Formula, Space group, Case, Theory, Result, observed
willemite-II silicon nitride, I-43d, -, DFT-PBE, lowest optical phonon frequency at Γ (imaginary shown as negative) 277.1 cm^-1; ⟨ε∞⟩ 4.692, Si3N4 (phase not stated): electronic permittivity = 4
Hf3Si3N8, P-6, -, DFT-PBEsol, lowest optical phonon frequency at Γ (imaginary shown as negative) -92.77 cm^-1; ⟨ε∞⟩ 5.613; directionally averaged long-wavelength refractive index 2.369; extraordinary minus ordinary refractive index 0.065, -
strontium titanium tin oxide (Sr2TiSnO6), I4/m, -1.6% uniaxial strain along [100], MACE-MPA-0 (machine-learned potential), lowest optical phonon frequency at Γ (imaginary shown as negative) -40.95 cm^-1, -
GaBP2, P3m1, -, DFT-PBEsol, lowest optical phonon frequency at Γ (imaginary shown as negative) 67.49 cm^-1, -
gold niobium selenide (Au3NbSe4), P-43m, -, DFT-PBEsol, lowest optical phonon frequency at Γ (imaginary shown as negative) 27.24 cm^-1, -
lithium indium chloride (LiInCl2), P4/mmm, -, DFT-PBEsol, lowest optical phonon frequency at Γ (imaginary shown as negative) -137.1 cm^-1, -
Cd2Zn2S3Se, P3m1, +1.5% biaxial strain in the (0001) plane, Stillinger-Weber (force field), lowest optical phonon frequency at Γ (imaginary shown as negative) 31.45 cm^-1, -
ordered Ge0.375Si0.625, Cmm2, -, DFT-r2SCAN, lowest optical phonon frequency at Γ (imaginary shown as negative) 99.38 cm^-1, -
Ga3AlN2P2, Cmm2, +3.6% biaxial strain in the (001) plane, MACE-MPA-0 (machine-learned potential), lowest optical phonon frequency at Γ (imaginary shown as negative) 103.0 cm^-1, -
LT-TiPtGe, -, +1% biaxial strain in the (111) plane, PET-MAD-S 1.6 (machine-learned potential), lowest optical phonon frequency at Γ (imaginary shown as negative) 201.3 cm^-1, -
L12 Ni3Fe, Pm-3m, at 7.5 GPa, DFT-PBEsol, lowest optical phonon frequency at Γ (imaginary shown as negative) 221.7 cm^-1, -
nitratine (sodium nitrate), -, -, MACE-MPA-0 (machine-learned potential), lowest optical phonon frequency at Γ (imaginary shown as negative) 59.89 cm^-1, -
Bi2Se2Te, -, "two-dimensional structure, +1% biaxial strain in its plane", DFT (LDA), lowest optical phonon frequency at Γ (imaginary shown as negative) 43.47 cm^-1, -
LaSO, Cmce, -0.75% uniaxial strain along [100], MACE-MPA-0 (machine-learned potential), lowest optical phonon frequency at Γ (imaginary shown as negative) 105.4 cm^-1, -
Cd3HgS2Se2, Pmm2, -, PET-OMat-S (machine-learned potential), lowest optical phonon frequency at Γ (imaginary shown as negative) 28.32 cm^-1, -
intermetallic Eu3Pt4In4, I-43m, -, MACE-MPA-0 (machine-learned potential), lowest optical phonon frequency at Γ (imaginary shown as negative) -25.28 cm^-1, -
AlP, P63mc, on the lattice of AlAs, DFT-PBEsol, lowest optical phonon frequency at Γ (imaginary shown as negative) 114.0 cm^-1, -
MoB4 (molybdenum tetraboride), Immm, -, PET-OMat-S (machine-learned potential), lowest optical phonon frequency at Γ (imaginary shown as negative) 391.7 cm^-1, -
mercury zinc sulfide (Hg2ZnS3), P3m1, on the lattice of Cd2ZnS3, MACE-MPA-0 (machine-learned potential), lowest optical phonon frequency at Γ (imaginary shown as negative) 23.40 cm^-1, -
1T-niobium diselenide, P-3m1, -, PBE+D3(BJ), lowest optical phonon frequency at Γ (imaginary shown as negative) 150.9 cm^-1, -
Ca2Cd2O3S, P4/mmm, -, MACE-MPA-0 (machine-learned potential), lowest optical phonon frequency at Γ (imaginary shown as negative) -109.0 cm^-1, -
LiBr (lithium bromide), P63mc, on the lattice of LiCl, PET-MAD-S 1.6 (machine-learned potential), lowest optical phonon frequency at Γ (imaginary shown as negative) 31.61 cm^-1, -
nickel antimonide (Ni3Sb), Pm-3m, -, DFT-PBEsol, lowest optical phonon frequency at Γ (imaginary shown as negative) 149.6 cm^-1, -
indium aluminum oxide (InAlO3), R3c, -, DFT-PBE, lowest optical phonon frequency at Γ (imaginary shown as negative) 133.6 cm^-1, -
scandium gallium nitride (Sc5Ga2N7), C2/m, -, PET-OMAD-S (machine-learned potential), lowest optical phonon frequency at Γ (imaginary shown as negative) 112.3 cm^-1, -
scandium gold gallium germanide (Sc2AuGaGe2), Pmm2, -, MACE-MPA-0 (machine-learned potential), lowest optical phonon frequency at Γ (imaginary shown as negative) 41.83 cm^-1, -
Mg2SnGeO6, R3, at 2 GPa, rigid-ion Morse (force field), lowest optical phonon frequency at Γ (imaginary shown as negative) 182.8 cm^-1, -
ordered InP0.5As0.5, P-4m2, -, DFT (LDA), lowest optical phonon frequency at Γ (imaginary shown as negative) 56.26 cm^-1, -
4H-zinc sulfide, -, started as P63mc, DFT-PBE, lowest optical phonon frequency at Γ (imaginary shown as negative) 53.79 cm^-1; ⟨ε∞⟩ 5.886; directionally averaged long-wavelength refractive index 2.426; extraordinary minus ordinary refractive index 0.010, "ZnS (F-43m): refractive index = 2.37 (at 589 nm); ZnS (phase not stated): electronic permittivity = 5.2; ZnS (wurtzite, P63mc): size of the birefringence = 0.004 (single crystal, at 1400 nm)"
inverse perovskite Ti3AlN, -, +1.5% uniaxial strain along [110], DFT-PBE, lowest optical phonon frequency at Γ (imaginary shown as negative) 119.2 cm^-1, -
ordered Ge0.875Si0.125, Amm2, -, DFT-PBE, lowest optical phonon frequency at Γ (imaginary shown as negative) 59.13 cm^-1, -
B20 cobalt monosilicide, P213, -2% biaxial strain in the (001) plane, DFT-PBEsol, lowest optical phonon frequency at Γ (imaginary shown as negative) 206.9 cm^-1, -